Computed values

Compound & Space group & System & experiment & Functional & Remark & Result \\
\hline
Zn2Rh4TiGe & P4/mmm, tetragonal & +1% isotropic strain within the (001) plane & - & DFT (r2SCAN) & - & unit-cell parameter a 4.252 Å; cell length c 6.059 Å; mass per unit volume 10.05 g/cm3; ⟨dNN⟩ 2.599 Å; distance from titanium to the closest atom in its first coordination shell 2.634 Å; longest Ti bond length in the first coordination shell 2.634 Å \\
silver carbonate & P21/m, monoclinic & under uniaxial strain of -1% in the [001] direction & unstrained Ag2CO3 (monoclinic, P21/m): band gap = 2.5 eV & GW (G0W0 from HSE06) & - & calculated energy band gap 2.81 eV \\
Ta6CuP2 & P-62m & - & - & PET-MAD-S 1.6 (machine-learned potential) & doubtful: the cell is unstable against strain in DFT & bulk modulus B0 206 GPa \\
WTaS3Se & P3m1, trigonal & - & - & rVV10 & - & second-order elastic constant C33 60.18 GPa; second-order elastic constant C44 9.67 GPa; Poisson's ratio νH in the Hill approximation 0.270 \\
MnMoTaV & P42/mmc, tetragonal & - & - & SevenNet-l3i5 (machine-learned potential) & - & second-order elastic constant C44 49.84 GPa; Poisson's ratio νH in the Hill approximation 0.402; isotropic aggregate VP 5.071 km/s; polycrystalline shear wave velocity 2.056 km/s; elastic-constant Debye temperature TD 283.4 K \\
NbV & Pmm2, orthorhombic & - & - & BEEF-vdW & - & V/N 15.9 Å³ per atom \\
AlMn3Ta2 & Cmmm, orthorhombic & -1.2% isotropic strain within the (001) plane & - & DFT (r2SCAN) & - & mean density of states in a window of roughly ±0.2 eV centred on EF 0.459 states/eV per atom; spin polarisation near the Fermi level -82.79 %; highest spin moment of any atom 1.037 μ_B \\
Li2SrO2 & I41/amd, tetragonal & - & - & GW (G0W0 from PBEsol) & - & calculated smallest valence-to-conduction band gap at the same k-point 4.823 eV \\
TiAu3 & Pmmn & - & - & revTPSS & - & mean density of states in a window of roughly ±0.2 eV centred on EF 0.646 states/eV per atom \\
ZrWSn2S8 & C2/m & - & - & PET-OMAD-S (machine-learned potential) & - & V/N 22.7 Å³ per atom \\
Al5Mn2Sc & I4/mmm, tetragonal & - & - & PET-OMat-S (machine-learned potential) & - & G_Hill 75.25 GPa; isotropic Young's modulus in the Voigt–Reuss–Hill (VRH) scheme 181.4 GPa; Poisson's ratio νH in the Hill approximation 0.206; isotropic aggregate VP 7.182 km/s; polycrystalline shear wave velocity 4.372 km/s; elastic-constant Debye temperature TD 579.5 K \\
La4Zn2Ga & R-3m & - & - & DFT (r2SCAN) & - & V/N 28.9 Å³ per atom \\
Ta2TiZrN4 & Pmm2, orthorhombic & -1% isotropic strain within the (001) plane & - & PET-OMAD-S (machine-learned potential) & - & E(ε) − E(0) 3.701 meV per atom; average of the two in-plane principal stresses (tension taken as positive) -5.710 GPa \\
Hf3ZrSe3Te5 & P3m1 & at 4 GPa & - & r²SCAN+D3(BJ) & - & mean density of states in a window of roughly ±0.4 eV centred on EF 0.218 states/eV per atom \\
Sb2B3N3P2 & R3m, rhombohedral & - & - & r²SCAN+rVV10 & - & formation enthalpy 0.15 eV per atom \\
C4H24F12N12Zr2 & P-1, triclinic & - & - & r²SCAN+SOC & doubtful: the cell may not be fully relaxed & directionally averaged hole effective mass (harmonic mean) 5.041 m_0 \\
GeBiSe & C2/m, monoclinic & - & - & PET-MAD-S 1.6+D3(BJ) (machine-learned potential) & - & V/N 29.9 Å³ per atom \\
IrTiZr & Imma, orthorhombic & +0.5% isotropic strain within the (001) plane & - & DFT-PBEsol & - & V/N 17.1 Å³ per atom \\
C12H16Cl4N2O6Pt & P-1, triclinic & - & - & r²SCAN+D3(BJ) & - & longest C bond length in the first coordination shell 1.492 Å \\
BaSr2Cu4 & Immm & on the lattice of BaSr2Ag4 & - & DFT (r2SCAN) & - & mean density of states in a window of roughly ±0.2 eV centred on EF 0.508 states/eV per atom \\
NiCo4InSe8 & F-43m, cubic & - & - & DFT-PBEsol & - & V/N 18.0 Å³ per atom \\
GaB2P2Sb & P3m1, trigonal & - & - & PET-OMAD-S (machine-learned potential) & - & G_Hill 66.49 GPa; isotropic Young's modulus in the Voigt–Reuss–Hill (VRH) scheme 164.9 GPa; second-order elastic constant C11 192.9 GPa; second-order elastic constant C12 61.23 GPa; second-order elastic constant C13 52.57 GPa; second-order elastic constant C33 235.2 GPa \\
lanthanum hexaboride & Pm-3m, cubic & - & density = 4.76 g/cm³, a = 4.145 Å & DFT (r2SCAN) & - & mass per unit volume 4.726 g/cm3; ⟨dNN⟩ 1.859 Å; unit-cell parameter a 4.152 Å; average La-site bond length (24 nearest neighbors) 3.051 Å \\
TiSi4C5 & R3m, rhombohedral & [1-100] axis strained by +2%, remaining dimensions unchanged & - & DFT (r2SCAN) & - & calculated smallest valence-to-conduction band gap at the same k-point 1.508 eV \\
α-Al4SiC4 & - & - & - & DFT-PBEsol & - & second-order elastic constant C33 387.1 GPa; second-order elastic constant C44 109.2 GPa; Poisson's ratio νH in the Hill approximation 0.212; isotropic aggregate VP 10.61 km/s; polycrystalline shear wave velocity 6.417 km/s; elastic-constant Debye temperature TD 943.1 K \\
AlN & Fm-3m & - & AlN (P63mc): volume = 10.43 Å³/atom (diffraction) & MEAM (force field) & - & V/N 8.6 Å³ per atom \\
Sn4Rh & P3121, trigonal & external pressure of 1 GPa & - & DFT (r2SCAN) & - & calculated energy band gap 0.00 eV \\
SnBeGe2As4 & I-42m, tetragonal & - & - & hybrid DFT (HSE06) & - & calculated energy band gap 0.00 eV \\
SbGaCl6 & C2 & - & - & PET-MAD-S 1.6+D3(BJ) (machine-learned potential) & - & lowest zone-center optical phonon frequency (negative if imaginary) -42.26 cm-1 \\
HfW2S8 & P-3m1 & - & - & r²SCAN+D3(BJ) & doubtful & directionally averaged hole effective mass (harmonic mean) 0.774 m_0 \\
Ga6InAs7 & R3m, rhombohedral & -2.4% isotropic strain within the (0001) plane & - & hybrid DFT (HSE06) & - & unit-cell parameter a 3.957 Å; cell length c 70.42 Å; mass per unit volume 5.517 g/cm3; ⟨dNN⟩ 2.442 Å; distance from arsenic to the closest atom in its first coordination shell 2.433 Å; longest As bond length in the first coordination shell 2.625 Å \\
HfAgCuAl & F-43m & - & - & DFT-PBEsol & - & mean density of states in a window of roughly ±0.2 eV centred on EF 0.321 states/eV per atom; average band velocity magnitude at EF 7.350 10⁵ m/s; G_Hill 36.39 GPa; isotropic Young's modulus in the Voigt–Reuss–Hill (VRH) scheme 100.5 GPa; second-order elastic constant C11 162.9 GPa; second-order elastic constant C12 129.4 GPa \\